Calculated properties

Task: estimate the SCAN result for ordered Ge0.75Si0.25 (P3m1) (remark: doubtful: the gap is so narrow that the bands may be crossed or inverted).
Answer: calculated smallest direct gap 0.085 eV

Q: What does r2SCAN+rVV10 give for GaTe (R3m)?
A: The calculated smallest direct gap is 0.858 eV.
In experiments on GaTe (P63/mmc), the smallest direct gap is 1.45 eV (film, optical transmission).

Task: estimate the LDA result for the (110) surface of rock-salt NaCl (Fm-3m) (8.0 Å film).
Answer: calculated smallest direct gap 4.107 eV
Experiment gives bulk NaCl (Fm-3m) a band gap of 8.75 eV.

Q: What does r2SCAN give for ordered Ga0.5Al0.5N (Pmc21)?
A: The calculated smallest direct gap is 3.344 eV.

Q: What does HSE06 give for the In3PAs2(100) surface (Imm2) (8.5 Å thick film)?
A: The calculated smallest direct gap is 1.715 eV.
Measurements on bulk In3PAs2 (alloy, F-43m) find a band gap of 0.7 eV (0 K, transmission edge and photoluminescence).

Q: What does LDA give for a nanosheet of ordered W0.5Mo0.5Se2 (Pmmn) (layer count 2)?
A: The calculated smallest direct gap is 1.295 eV.
In the lab, bulk W0.5Mo0.5Se2 (alloy, P63/mmc) shows a smallest direct gap of 1.56 eV (optical absorption at room temperature).

Q: What does PBE give for zinc-blende BP?
A: The calculated smallest direct gap is 3.393 eV.
In the lab, BP (F-43m) shows a smallest direct gap of 4.25 eV (film, photo- and electroreflectance).

Q: What does PBE+D3(BJ) give for AlGa2As3 (Imm2)?
A: The calculated smallest direct gap is 1.026 eV.

Task: estimate the HSE06@PBE result for the CsBrF(110) surface (I4/mmm) (12.1 Å thick film).
Answer: calculated smallest direct gap 3.930 eV

Task: estimate the HSE06@PBE result for the AlIn2Sb3(11-20) surface (P3m1) (6.8 Å thick film).
Answer: calculated smallest direct gap 1.076 eV

Q: What does PBE give for the Ga4P2AsSb(11-20) surface (R3m) (10.2 Å thick film)?
A: The calculated smallest direct gap is 0.820 eV.

Q: What does SCAN give for Te (P3121)?
A: The calculated smallest direct gap is 0.175 eV.
In the lab, Te (P3121) shows a band gap of 0.33 eV (bulk).

Q: What does HSE06@PBE give for the ZnCdMgTe3(11-20) surface (P3m1) (4.5 Å thick film)?
A: The calculated smallest direct gap is 3.044 eV.

Q: What does HSE06@PBE give for the (11-20) surface of MgZnO2 (P-6m2) (5.2 Å film)?
A: The calculated smallest direct gap is 3.976 eV.
Experimentally, MgZnO2 (alloy, P63mc) has a band gap of 4.5 eV (film).

Q: What does HSE06@PBE give for ordered Sb2S1.5Te1.5 (Cm)?
A: The calculated smallest direct gap is 0.549 eV.

Q: What does HSE06@PBE give for the (010) surface of GeSi7 (Cmm2) (14.2 Å film, hydrogen-capped)?
A: The calculated smallest direct gap is 1.335 eV.

Task: estimate the PBE result for the (100) surface of orthorhombic MgSiN2 (Pna21) (8.0 Å film).
Answer: calculated smallest direct gap 2.196 eV
Experimentally, MgSiN2 (Pna21) has a smallest direct gap of 6.35 eV (film, optical transmittance).

Q: What does HSE06@PBE give for the CuPt-ordered GaP0.5As0.5(11-20) surface (5.9 Å thick film)?
A: The calculated smallest direct gap is 1.147 eV.
As measured, GaP0.5As0.5 (alloy, F-43m) has a smallest direct gap of 2.04 eV (polycrystal, 1e+17 carriers per cm³, 300 K, electroreflectance).

Q: What does LDA give for the BiTlSeTe(11-20) surface (R3m) (4.3 Å thick film)?
A: The calculated smallest direct gap is 1.132 eV.

Q: What does HSE06 give for the Sn2KAsBr2(11-20) surface (P-6m2) (4.2 Å thick film)?
A: The calculated smallest direct gap is 1.915 eV.

Task: estimate the HSE06@PBE result for a nanosheet of Zr2HfSe6 (C2/m) (1-layer).
Answer: calculated smallest direct gap 1.426 eV

Task: estimate the PBE0@PBE result for GaSb.
Answer: calculated smallest direct gap 1.603 eV
Measurements on it find a band gap of 0.72 eV (sphalerite).

Q: What does HSE06@PBE give for SnSSe (Cm)?
A: The calculated smallest direct gap is 1.578 eV.

Task: estimate the PBE0@PBE result for the LiH(001) surface (Fm-3m) (4.0 Å thick film).
Answer: calculated smallest direct gap 5.497 eV

Task: estimate the HSE06@PBE result for a slab cut parallel to the (11-20) plane of GaIn2As3 (approximately 11 Å thick, {110} in cubic notation, with nitrogen replacing the outermost arsenic).
Answer: calculated smallest direct gap 0.354 eV

Task: estimate the HSE06 result for the (100) surface of AgCuIn2S4 (I-4) (5.6 Å film).
Answer: calculated smallest direct gap 1.718 eV

Task: estimate the r2SCAN result for the AgAsO2(001) surface (C2) (12.6 Å thick film).
Answer: calculated smallest direct gap 2.754 eV

Q: What does HSE06@PBE give for the (100) surface of orthorhombic ZnGeN2 (Pna21) (11.0 Å film)?
A: The calculated smallest direct gap is 2.166 eV.
Experiment gives bulk ZnGeN2 (Pna21) a band gap of 3.4 eV (direct).

Q: What does HSEsol give for wurtzite ZnO (P63mc)?
A: The calculated smallest direct gap is 2.403 eV.
Experiment gives ZnO (P63mc) a band gap of 3.28 eV (powder, 300 K, photoluminescence).

Task: estimate the LDA result for the C(111) surface (Fd-3m) (18.5 Å thick hydrogen-passivated film).
Answer: calculated smallest direct gap 2.694 eV
In the lab, bulk C (Fd-3m) shows a smallest direct gap of 7.3 eV (ultraviolet reflectance with Kramers-Kronig analysis).

Q: What does PBE0 give for Si2N2O (Cmc21)?
A: The calculated smallest direct gap is 7.295 eV.

Q: What does PBE+D4 give for the ZnTe(10-10) surface (P63mc) (8.7 Å thick film)?
A: The calculated smallest direct gap is 0.503 eV.
Experiment gives bulk ZnTe (zinc blende, F-43m) a band gap of 2.25 eV.